According to DFT (PBEsol), the (110) surface plane of Th₃B₂C₃ in P2/m, monoclinic (13.0 Å thick) has a density of states within about 0.2 eV of the Fermi level of 0.371 states/eV per atom. According to r2SCAN meta-GGA, the (11-20) surface plane of hexagonal GaP (7.6 Å thick) (remark: doubtful: it includes the strain energy of another functional's geometry) has a surface energy of 0.79 J/m2. As measured, GaP (F-43m) has a surface energy of 0.94 J/m² ((110) face, fracture energy, fracture experiments). At the DFT (PBEsol) level, Ga_Si in SiGe in Cmc2₁, orthorhombic (6.25% Ga doping, +2.4% biaxial strain in the (10-10) plane) shows a calculated gap between filled and empty levels of 0.000 eV. According to rVV10, a nanosheet of 2H-PbI₂ (layer count 2) has an ionization energy of 6.33 eV. According to DFT-LDA, the (100) surface plane of Ru₂TiTa in Pmma, orthorhombic (4.4 Å thick) has a work function of 4.65 eV. At the SevenNet-l3i5 (machine-learned potential) level, the (010) surface plane of ZnNa₂GeO₄ in C2/m, monoclinic (7.6 Å thick) shows a surface energy of 0.78 J/m2. According to DFT (PBE), the (11-20) surface plane of layered TiLiO₂ (8.6 Å thick) has a work function of 2.86 eV. At the PET-OMat-S+D3(BJ) (machine-learned potential) level, Bi4S5Te in C2/m shows a bulk modulus of 35 GPa. According to DFT (PBE), the (0001) surface plane of TaGeSi in P3₂12, trigonal (8.9 Å thick) has a density of states within about 0.2 eV of the Fermi level of 0.693 states/eV per atom. According to DFT (PBEsol), the (100) surface plane of HfGeO₄ in Cmmm, orthorhombic (6.5 Å thick) has an electron affinity of 6.53 eV. According to HSE06@PBE, ZrHf₂S₆ in C2/m, monoclinic has a calculated band gap of 1.69 eV. According to DFT (PBE), the (010) surface of BiSb3Se3Te3 in Cm (6.3 Å film) has a mean distance to the nearest neighbour of 2.721 Å, a distance between the film's outermost nuclei of 4.402 Å and a shortest distance between two atoms of 2.463 Å. At the PET-MAD-S 1.6 (machine-learned potential) level, Al₄Tl₄P₄SbAs₃ in P3m1, trigonal shows a formation energy of -0.17 eV/atom. According to r2SCAN meta-GGA, the (010) surface plane of NbAlO₄ in Pbcn, orthorhombic (16.9 Å thick) has an ionization energy of 7.08 eV. At the DFT (PBE) level, IrCo₂PdSi₈ in P2/m, monoclinic (remark: doubtful: it includes the strain energy of another functional's geometry) shows a formation energy of -0.39 eV/atom. According to DFT (PBEsol), Mg substituting for Al in LuGa2AlO6 in R3 (1 in 4) has a net spin moment of the cell of 1 μB and a largest spin moment on one atom of 0.071 μB. At the DFT-LDA level, a nanosheet of 3R-NbS₂ (layer count 5) shows a work function of 6.34 eV. At the PET-OMat-S (machine-learned potential) level, P_S (site 1 of 5) in Sn₃S₅Se in P3m1, trigonal (on 1 of 20 sublattice sites) (remark: doubtful: it includes the strain energy of another functional's geometry) shows a substitution energy of 1.96 eV. At the r2SCAN meta-GGA level, the (11-20) surface plane of LiCsS in P6₃/mmc, hexagonal (6.4 Å thick) shows a surface energy of 0.35 J/m2. According to DFT (PBEsol), the (001) surface plane of PdF₂ in Pa-3, cubic (7.9 Å thick) (remark: doubtful: the cells may differ in a second way, such as a distortion that only some of them made, so their differences needn't come from the stated change) has an electron affinity of 6.12 eV. According to revPBE, the (100) surface plane of SnSrP in P4/nmm, tetragonal (4.3 Å thick) has a density of states within about 0.2 eV of the Fermi level of 0.338 states/eV per atom. According to DFT (PBE), SnBa in Cmcm, orthorhombic has a volume of 40.3 Å³/atom. As measured, it has a volume of 38.53 Å³/atom (diffraction). At the DFT (PBE) level, the (10-10) surface plane of B4 MgO (11.4 Å thick) shows a calculated band gap of 2.67 eV. Measurements on bulk MgO (Fm-3m) find a band gap of 8.0 eV (probably optical gap). According to DFT (PBEsol), Zn₅Be in R32, rhombohedral has a resistivity times mean free path, ρλ (along c) of 6.330 10⁻¹⁶ Ω m² and an energy of mixing from Be and Zn in the P63/mmc structure of 81.69 meV/atom. At the rev-vdW-DF2 level, the (10-10) surface of LiAuSn2 in P-3m1 (15.0 Å film) (remark: doubtful) shows a work function of 4.00 eV. According to DFT (PBE), Mn substituting for Zn in CdZnTe2 in P3m1 (1 in 9) has a net spin moment of the cell of 5.001 μB and a largest spin moment on one atom of 4.220 μB. According to DFT (PBEsol), the (110) surface plane of zinc-blende AlAs in F-43m, cubic (10.0 Å thick) has an electron affinity of 4.67 eV. In experiments on AlAs (F-43m), the electron affinity is 3.5 eV (300 K). According to r2SCAN meta-GGA, the (001) surface of tetragonal LaC2 in I4/mmm (16.3 Å film) has a work function of 3.90 eV. At the DFT (PBE) level, Al₂BiLuO₆ in R3, rhombohedral shows a volume of 10.9 Å³/atom. According to DFT (PBEsol), the (010) surface plane of FeSbS in P2₁/c, monoclinic (11.7 Å thick) (remark: doubtful) has an ionization energy of 4.80 eV. According to PET-OMAD-S (machine-learned potential), In₄AsN₃ in Pm-3m, cubic has a formation energy of 0.50 eV/atom. According to DFT (PBE), the (001) surface plane of B27 FeB (4.0 Å thick) has a surface energy of 2.66 J/m2.